PET-OMAD-S (machine-learned potential) gives alpha-Sn ((001) in-plane biaxial strain of +1%) (remark: without LO-TO splitting) an ω$_{max}$(Γ) of 180 1/cm. Experiment gives Sn (diamond cubic (alpha-Sn), Fd-3m) a highest zone-centre phonon of 198 cm⁻¹ (film, 300 K, Raman spectroscopy).